formula	space group	case	functional	remark	result	measured
TiMg2SiO6	R3, rhombohedral	-0.8% (10-10) biaxial strain	r2SCAN	-	mean electron mass 2.47 m_e	-
SnGeSe2	-	two-dimensional (2D) nanosheet	HSEsol	-	ionization energy 5.15 eV	-
potassium chloride KCl	-	-	PBE	-	energy of formation -1.98 eV/atom	formation enthalpy -436 kJ/mol (standard enthalpy)
CdPbSeTe	R3m, rhombohedral	at p = 3 GPa	HSE06	-	theoretical band gap 0.33 eV	-
palladium platinum telluride PdPtTe2	P-3m1, trigonal	uniaxial strain ε = -1.2% along [1-100]	PET-OMAD-S (machine-learned potential)	-	energy relative to the unstrained cell 0.629 meV/atom; uniaxial stress, positive in tension -0.717 GPa	-
lithium copper oxide LiCuO2	C2/m, monoclinic	at p = 5 GPa	optB88-vdW	without LO-TO splitting	top optical phonon 625 cm-1	-
HfGeZr2S8	C222, orthorhombic	-	PBE	-	mean electron mass 0.49 m_e	-
intermetallic TiCu	P-6m2, hexagonal	-	SCAN	-	density of states within about 0.2 eV of the Fermi level 1.109 states/eV per atom; mean Fermi velocity 2.888 10⁵ m/s	-
InGa5N6	R3	-	PET-OMat-S (machine-learned potential)	-	volume 12.4 Å³/atom	-
hafnium titanium selenide HfTiSe4	P21/m, monoclinic	-	PBEsol	-	lowest optical phonon at the zone centre (negative if imaginary) 39.80 cm⁻¹	-
B2 CoFe	Pm-3m, cubic	-	SevenNet-0 (machine-learned potential)	without LO-TO splitting	top optical phonon 187 cm-1	-
rubidium copper oxide RbCuO	I4/mmm, tetragonal	-	PBEsol+U	doubtful	hole mass (harmonic mean over directions) 4.255 m_e	-
magnesium zinc telluride MgZn3Te4	Pmm2, orthorhombic	-	PBE	-	lowest optical phonon at the zone centre (negative if imaginary) 46.16 cm⁻¹	-
MoSSe	P-6m2, hexagonal	+2.4% (0001) biaxial strain	LDA	-	theoretical band gap 0.22 eV	MoSSe (Janus 1H monolayer, P3m1): optical gap 1.75 eV (monolayer, 77 K, photoluminescence)
molybdenum telluride MoTe2	-	two-dimensional (2D) nanosheet	PBE	-	work function 4.49 eV	-
indium gallium aluminum oxide InGaAl2O6	R3, rhombohedral	uniaxial strain ε = +1% along [0001]	PBEsol	-	volume 9.8 Å³/atom	-